DFT results

Crystal, Space group, Functional, Volume [Å³ per atom], measured
pentavanadium trisilicide, I4/mcm, DFT (r2SCAN), 13, volume 13.21 Å³/atom (diffraction)
potassium triborate, P2_1/c, B3LYP, 13, -
uranium diarsenide, P4/nmm, "PET-OMATPES (a learned potential that was trained on r²SCAN), at its own relaxed structure and not DFT's", 22, volume 21.15 Å³/atom (diffraction)
wurtzite silver iodide, -, r²SCAN+D3, 35, volume 34.03 Å³/atom (diffraction)
alpha-Sn2Pd, -, revPBE, 23, volume 21.37 Å³/atom (diffraction)
erbium chloride, C2/m, PBE0, 35, -
K2Mn(SO4)2·2H2O, P-1, BEEF-vdW, 13, volume 11.94 Å³/atom (diffraction)
Au2Lu, I4/mmm, "PET-OMATPES (a learned potential that was trained on r²SCAN), at its own relaxed structure and not DFT's", 20, -
GaZr2, I4/mcm, r²SCAN-L, 20, volume 20.39 Å³/atom (diffraction)
D-type erbium(III) sulfide, -, SCAN, 23, volume 22.95 Å³/atom (diffraction)
L12 ZrRh3, Pm-3m, BEEF-vdW, 16, volume 14.68 Å³/atom (diffraction)
beta-germanium disulfide, -, OFR2, 27, volume 25.78 Å³/atom (diffraction)
Ta4CaO11, P6_322, RPBE, 13, volume 12.81 Å³/atom (diffraction)
DyFeO3 orthoferrite, -, DFT (PBE), 11, "volume 11.31 Å³/atom (293 K, diffraction)"
NH6AsO4, I-42d, hybrid DFT (HSE06), 10, volume 9.53 Å³/atom (diffraction)
chalcopyrite copper indium diselenide, I-42d, DFT (PBE), 25, volume 24.29 Å³/atom (diffraction)